Simulation summary

In the lab, In6S7 (P21/m) shows a band gap of 0.93 eV (optical band-edge spectroscopy). PBE0 gives In6S7 in P21/m (on the r2SCAN structure) a calculated minimum direct energy gap of 1.43 eV. G0W0 from HSE06 gives RbInS2 in No. 15 (lattice parameters and atomic positions from r2SCAN+rVV10) a calculated minimum direct energy gap of 4.17 eV. HISS predicts that sulvanite Cu3NbS4 (using the r²SCAN-relaxed structure) has a calculated minimum direct energy gap of 3.46 eV. As measured, SrHfO3 (Pnma) has a band gap of 6.1 eV (film, spectroscopic ellipsometry). B3LYP predicts that SrHfO3 in No. 62 has a calculated minimum direct energy gap of 6.15 eV.